Computed values

| Crystal | Symmetry | System | Method | Remark | Result | lab value |
|---|---|---|---|---|---|---|
| Ga6 In2 Se5 Te3 | No. 156 | at 1 GPa | vdW-DF-cx | - | directional harmonic mean hole mass ⟨1/mh*⟩⁻¹ 0.100 mₑ | - |
| Ga1 In1 O7 Zn4 | No. 194 | - | HSE06@PBE | - | calculated minimum direct band gap 2.669 eV | - |
| Ge7C5 | R3 | - | GFN1-xTB (tight binding) | - | shear modulus (VRH average) 73.20 GPa; Young's modulus (Voigt–Reuss–Hill average) 182.9 GPa; elastic constant C11 233.0 GPa; elastic constant C12 72.95 GPa; elastic constant C13 48.47 GPa; elastic constant C33 288.9 GPa | - |
| C3 Ge3 Si4 Sn2 | No. 156 | at 2 GPa | rev-vdW-DF2 | - | lattice constant a 3.118 Å; unit cell dimension c 23.15 Å; theoretical density 5.144 g cm⁻³; average distance from each atom to its closest neighbor 2.172 Å; shortest center-to-vertex distance in the C coordination polyhedron 1.863 Å; longest center-to-vertex distance in the C coordination polyhedron 1.915 Å | - |
| Mo2 Nb1 S3 Se3 | No. 156 | - | PBE+D3(BJ) | - | volume per atom 19 A^3/atom | - |
| As4 Co3 Rh3 V1 | No. 187 | - | PBE | - | maximum site-projected spin moment 2.350 μ_B | - |
| Ir1 O8 Ru3 | No. 10 | - | GFN1-xTB (tight binding) | - | lowest zone-center optical phonon frequency (negative if imaginary) 105.0 cm^-1 | - |
| Ba2 Bi2 O5 | No. 14 | +2.4% biaxial strain in (001), no Poisson relaxation | PBE | - | calculated band gap Eg 2.2 eV | - |
| Au1 Pd1 Sn8 | No. 21 | biaxially strained by -3% in the (100) plane | PET-OMAD-S (machine-learned potential) | - | volume per atom 23 A^3/atom | - |
| Ba1 O6 Sr1 Te2 | No. 6 | biaxially strained by +3% in the (001) plane | LDA | - | lattice constant a 4.432 Å; b 6.020 Å; unit cell dimension c 6.740 Å; theoretical density 5.558 g cm⁻³; average distance from each atom to its closest neighbor 2.047 Å; shortest center-to-vertex distance in the O coordination polyhedron 1.884 Å | - |
| Cd2 Mg1 O4 Zn1 | No. 6 | - | SCAN | doubtful: it includes the strain energy of another functional's geometry | ΔHf -1.7 eV/atom | - |
| Al2 Mn1 Ni1 | No. 123 | - | r2SCAN | - | net spin moment 0.7 μ_B/atom | Ni0.5Mn0.5Al (alloy, Pm-3m): saturation moment per atom 0.385 μB (4 K, vibrating sample magnetometry) |
| nickel(II) oxide (NiO) | - | isolated sheet, ε_biax = +1% in plane | HSE06 | doubtful: the run may have ended in a false, metastable or unconverged electronic or spin state | net spin moment 0.7 μ_B/atom | - |
| Al1 As4 Ga1 In2 | No. 156 | at 3 GPa | PBEsol | - | relative change in volume ΔV/V0 -4.302 % | - |
| Co6 Ge1 Si5 | No. 25 | - | PBE | - | net spin moment 0.2 μ_B/atom | - |
| ordered Sn₀.₇₅Ge₀.₂₅O | No. 8 | - | rev-vdW-DF2 | - | lattice constant a 5.024 Å; b 4.623 Å; unit cell dimension c 11.83 Å; theoretical density 5.957 g cm⁻³; average distance from each atom to its closest neighbor 2.082 Å; cell angle beta (conventional cell) 91.30 deg | - |
| MgMnTe2 | Cm | - | MACE-MPA-0 (machine-learned potential) | - | ΔHf -0.5 eV/atom | - |
| ZnBi2O6 | P42/mnm | +1% biaxial strain in the (001) plane | PET-OMat-S (machine-learned potential) | - | strain energy 1.404 meV atom⁻¹; mean in-plane stress (negative in compression) 1.652 GPa | - |
| Ge2Si3C5 | P3m1 | +3% biaxial strain in the (0001) plane | PET-OMat-S (machine-learned potential) | - | volume per atom 12 A^3/atom | - |
| ordered AlP₀.₅Sb₀.₅ | No. 160 | biaxially strained by +1.6% in the (0001) plane | PET-MAD-S 1.6 (machine-learned potential) | - | lowest zone-center optical phonon frequency (negative if imaginary) 75.49 cm^-1 | - |
| Hf1 N5 Ta1 Ti3 | No. 160 | - | SevenNet-l3i5 (machine-learned potential) | without LO-TO splitting | highest phonon wavenumber at q = 0 (without LO–TO splitting) 550 cm^-1 | - |
| F6 In1 Y1 | No. 123 | biaxially strained by -1.5% in the (110) plane | r2SCAN | - | lattice constant a 4.255 Å; unit cell dimension c 8.342 Å; theoretical density 3.495 g cm⁻³; average distance from each atom to its closest neighbor 2.088 Å; shortest center-to-vertex distance in the In coordination polyhedron 2.023 Å; longest center-to-vertex distance in the In coordination polyhedron 2.127 Å | - |
| Ag1 Li1 O1 | No. 160 | - | HSE06 | - | calculated band gap Eg 0.0 eV | - |
| Zn2Cd4SeTe5 | Pmm2 | - | LDA | - | average electron effective mass 0.05 mₑ | - |
| Cu1 Mg1 O2 | No. 40 | - | PBE | - | ΔHf -1.5 eV/atom | - |
| Li2Au | I4/mcm | - | PBE+D3(BJ) | - | mean density of states in a window of roughly ±0.2 eV centred on EF 0.292 states/eV per atom | - |
| La2 N1 P1 | No. 166 | biaxially strained by -0.5% in the (0001) plane | PET-OMAD-S (machine-learned potential) | - | strain energy 0.336 meV atom⁻¹; mean in-plane stress (negative in compression) -0.498 GPa | - |
| Ba2 O6 Sn1 Zr1 | No. 123 | - | PBE | - | ΔHf -2.8 eV/atom | - |
| indium(III) antimonide (InSb) | - | - | PBEsol | - | lattice constant a 6.520 Å; theoretical density 5.668 g cm⁻³; average distance from each atom to its closest neighbor 2.823 Å | a = 6.48 Å (cubic), density 5.775 g/cm³ (298 K) |
| C1 Li4 Sr1 Te1 | No. 160 | - | r2SCANh | - | calculated band gap Eg 0.6 eV | - |
| pyrite-type cobalt ditelluride | - | - | rev-vdW-DF2 | - | volume per atom 21 A^3/atom | CoTe2 (Pnnm): volume 21.60 Å³/atom (diffraction) |
| Cu2 O4 Sn1 Zn1 | No. 164 | biaxially strained by -0.8% in the (0001) plane | MACE-MPA-0 (machine-learned potential) | - | strain energy 0.878 meV atom⁻¹; mean in-plane stress (negative in compression) -1.282 GPa | - |